r2SCAN meta-GGA gives NiAl2O4 (nickel aluminum oxide) (Fd-3m) (remark: doubtful) a N(E) within ~0.4 eV of E_F of 0.416 states/eV per atom and an electron spin polarization in an energy window around E_F of -100 %.
WC predicts that the (11-20) face of ordered InP0.5Sb0.5 (P3m1) (thickness t = 4.4 Å) has an E_vac − E_VBM of 5.2 eV.
DFT (PBEsol) predicts that ordered Al0.75In0.25Sb (P-43m) has a calculated band gap of 0.8 eV.
PBEsol+D3 gives CaPbF4 (calcium lead fluoride) (P21/m) a direction-averaged hole mass m_h (harmonic mean) of 2.683 mₑ.
r2SCAN meta-GGA predicts that β-GaSe (P63/mmc) has a calculated widest DOS gap near the Fermi level E_F of 1.330 eV and a calculated occupied-unoccupied gap of 1.330 eV. In the lab, it shows a band gap of 2.01 eV (295 K, photoluminescence peak).
DFT (PBEsol) predicts that a neutral Ba vacancy (VBa) (site 1 of 2) in 1:2 ordered perovskite Ba3MgNb2O9 (30-site supercell) has a calculated widest DOS gap near the Fermi level E_F of 2.651 eV and a calculated occupied-unoccupied gap of 0.000 eV.
SevenNet-0 (machine-learned potential) predicts that PtNiAl2 intermetallic (Pmn21) has a ΔH_f of -0.8 eV/atom.
r2SCAN meta-GGA predicts that Ga substituting for Sn (3-fold site) in Sn2Si3C2Ge3 (Cm) (1 in 6) has a substitutional energy of -0.6 eV.
DFT (PBE) predicts that the (0 0 1) face of WNi4 intermetallic (I4/m) (thickness t = 7.1 Å) has a N(E) within ~0.2 eV of E_F of 0.964 states/eV per atom.
DFT-LDA gives Al2TaNbO8 (Cm) a direction-averaged hole mass m_h (harmonic mean) of 2.658 mₑ.
rev-vdW-DF2 predicts that a nanosheet of MnFeSe2 (manganese iron selenide) (P-4m2) (4L) has a N(E) within ~0.2 eV of E_F of 0.894 states/eV per atom, an electron spin polarization in an energy window around E_F of 1.07 % and a largest atomic spin magnetic moment of 1.544 μ_B.
DFT-LDA gives a neutral Ge vacancy (VGe) (site 2 of 2) in GeSi2N4 (Pm) (28-site supercell) (remark: doubtful: the moment doesn't fit the electron count, so bands are partly filled on this k-mesh) a M_tot per cell of 3.811 μ_B and a largest atomic spin magnetic moment of 0.627 μ_B.
PBE+D3 predicts that AlN (aluminum nitride) (remark: doubtful: it includes the strain energy of another functional's geometry) has a ΔH_f of -1.5 eV/atom. Measurements on AlN (P63mc) find a formation enthalpy of -76.1 kcal/mol (298 K, dissociation pressure).
PBE+D3 gives the (1 0 1) face of KAlTe2 (potassium aluminum telluride) (I4/mcm) (thickness t = 10.7 Å) a calculated lowest direct bandgap of 1.984 eV.
DFT (PBEsol) gives the (11-20) face of Au2AlSn intermetallic (P-6m2) (thickness t = 6.1 Å) a N(E) within ~0.2 eV of E_F of 0.354 states/eV per atom.
LAK gives ordered Sc0.6Al0.2In0.2N (P2/m) (remark: doubtful: it includes the strain energy of another functional's geometry) a ΔE_mix vs. R-3m Sc3In2N5 and R-3m Sc3Al2N5 of 49.71 meV/atom.
r2SCAN meta-GGA gives the (1 1 0) face of α-Sn (11.8 Å thick hydrogen-passivated film) an excess energy per unit surface area vs. the bulk and free H2 molecules of 0.496 J m⁻².
MACE-MPA-0 (machine-learned potential) gives AuCu intermetallic (P-6m2) a ΔH_f of 0.0 eV/atom. Experimentally, AuCu (AuCu I, P4/mmm) has a formation enthalpy of -17.9 kJ/mol (298 K).
r2SCAN+rVV10 predicts that the (100) surface of TiNiSi2 (Pmn21) (7.6 Å film) (remark: doubtful: it includes the strain energy of another functional's geometry) has a surface energy γ of 1.7 J m⁻².
DFT (PBEsol) predicts that Ga2AlP2As (Cm) has a compression modulus of 80 GPa.
BLYP gives the (0 0 1) face of NaCl-type ScBi (thickness t = 14.9 Å) a surface energy γ of 0.3 J m⁻².
DFT (PBE) gives As substituting for S in a sheet of GeS (1 in 16) an a of 3.721 Å, a unit cell dimension b of 4.230 Å, a z_max − z_min of the atomic positions of 2.831 Å, a mean dopant–neighbour distance over the 3 closest atoms of 2.619 Å and a per-atom area change ΔA/A_0 of -2.696 %.
DFT (PBEsol) gives IrRu2Fe6Ni3 intermetallic (Cmmm) (remark: doubtful: the cell and its end members may not have kept one structure) a ΔE_mix vs. P4/mmm RuFe2Ni and P4/mmm IrFe2Ni of -3.033 meV/atom.
DFT (PBE) gives a substitutional Ta impurity at the Mo site (TaMo) (next to 6 Mo and 2 W) in ordered W0.2Mo0.8 (C2/m) (doped with 6.25% tantalum) a N(E) within ~0.4 eV of E_F of 0.557 states/eV per atom.
DFT (PBEsol) gives the (1 1 0) face of D03-ordered Fe3Al (thickness t = 6.0 Å) a surface energy γ of 2.5 J m⁻².
MACE-MPA-0 (machine-learned potential) predicts that ordered Ba0.5Sr0.5Ti0.5Hf0.5O3 (I-4) has a Voigt–Reuss–Hill shear modulus of 94.18 GPa, an E_VRH of 236.3 GPa, a highest phonon frequency at q = 0 for the cell used in the calculation of 776.6 cm⁻¹, a Poisson's ratio ν_H in the Hill approximation of 0.254, a v_L (polycrystal) of 6.533 km/s and an aggregate shear-wave velocity V_S of 3.750 km/s.
DFT (PBEsol) predicts that the (0 1 0) face of TiO2-II (Pbcn) (thickness t = 8.2 Å) has an E_vac − E_VBM of 7.2 eV. In the lab, TiO2 (phase not stated) shows an ionisation energy of 7.3 eV.
DFT (PBE) gives BiSb7Te3Se3 (Cm) a V/N of 32 Å3/atom.
r2SCAN meta-GGA predicts that ordered V2CoNiSi0.5Ge1.5 (Fmm2) (remark: doubtful: it includes the strain energy of another functional's geometry) has a ΔH_f of -0.4 eV/atom.
MACE-MPA-0 (machine-learned potential) gives ilmenite-type LiNbO3 a V/N of 12 Å3/atom. Experiment gives LiNbO3 (R-3) a volume of 11.26 Å³/atom (diffraction).
PW91 predicts that BeZn2S2Se (P3m1) has a calculated lowest direct bandgap of 2.077 eV.
HSE06@PBE predicts that the (10-10) face of wurtzite ZnTe (P63mc) (thickness t = 3.7 Å) has an E_vac − E_VBM of 5.9 eV. As measured, ZnTe (cubic) has an ionisation energy of 5.76 eV (298 K, photoelectric threshold).